Computed values

compound; space group; theory; remark; volume [Å³/atom]; expt.
trigonal SnGe3; P3m1, No. 156; r2SCAN; -; 25.8; -
trigonal HgAs2O6; P-31m, No. 162; r2SCAN; -; 11.6; volume 11.28 Å³/atom (293 K, diffraction)
Fe2PtNi; Pmmm; SevenNet-l3i5 (machine-learned potential); doubtful: it relaxed to a cell whose proportions differ from the given one's by over 8%; 12.8; -
TiPdSi2; P21/m; PBEsol; -; 14.7; -
Suzuki-type Na6CdCl8; -; PBE; -; 24.5; -
Pt2Si; P-62m; AM05; -; 14.3; Pt2Si (I4/mmm): volume 15.49 Å³/atom (diffraction)
α-Li3Sb; -; AM05; -; 19.6; volume 19.88 Å³/atom (diffraction)
CdHgZnS3; Imm2; PET-OMAD-S+D3(BJ) (machine-learned potential); -; 22.3; -
cubic CdF2; -; r2SCAN+D3(BJ); -; 12.9; volume 13.03 Å³/atom (diffraction)
orthorhombic Rb2Al2As2O7; Imm2, No. 44; MACE-MPA-0 (machine-learned potential); -; 18.7; -
monoclinic LaScTa2O8; Cm, No. 8; optB88-vdW; -; 13.4; -
rhombohedral InSbSe3; R3m, No. 160; PBE+D4; -; 25.9; -
fcc Cu; -; PBEsol; -; 11.4; volume 11.83 Å³/atom (diffraction)
wurtzite MgTe; P63mc; MACE-MPA-0+D3(BJ) (machine-learned potential); -; 33.0; volume 33.00 Å³/atom (diffraction)
trigonal Al2AsSb; P3m1, No. 156; r2SCAN; -; 26.1; -
ScCo2Si2; I4/mmm; PBEsol; -; 13.3; -
CaAu2Si2; Fmmm; PBE; -; 19.2; CaAu2Si2 (I4/mmm): volume 18.70 Å³/atom (diffraction)
trigonal GaAlN2; P3m1, No. 156; SevenNet-l3i5 (machine-learned potential); -; 11.2; -
monoclinic AlIn2GaN2As2; P2, No. 3; MACE-MPA-0 (machine-learned potential); -; 18.8; -
tetragonal TiVO4; I-4m2, No. 119; PBE; -; 11.4; -
B2 FeTi; -; EAM (force field); -; 14.1; volume 13.18 Å³/atom (diffraction)
cubic SiSn; Fm-3m, No. 225; PBEsol; -; 21.7; -
monoclinic H4MgCdO4; C2/m, No. 12; PBE+D3(BJ); -; 9.0; -
rhombohedral Ti3GaO6; R3, No. 146; PBEsol; -; 10.2; -
orthorhombic TaTi3Si4; Pmmm, No. 47; revPBE; -; 15.3; -
rhombohedral Sb2SSeTe; R3m, No. 160; MACE-MPA-0+D3(BJ) (machine-learned potential); -; 26.6; -
Ti2VN3; I4/mmm; PET-OMat-S (machine-learned potential); -; 9.4; -
trigonal TiW3Al2C2; P3m1, No. 156; PET-OMat-S (machine-learned potential); -; 13.5; -
TiAl; Pmmm; PBEsol; -; 16.3; -
rhombohedral BaPbSSe; R3m, No. 160; SevenNet-0 (machine-learned potential); -; 32.0; -
wurtzite MgO; P6_3mc, No. 186; PBE; -; 12.2; MgO (Fm-3m): volume 9.34 Å³/atom (diffraction)
rhombohedral RbO3Cl; R3m, No. 160; PBE+D3; doubtful: it relaxed to a cell whose proportions differ from the given one's by over 8%; 17.6; volume 17.51 Å³/atom (diffraction)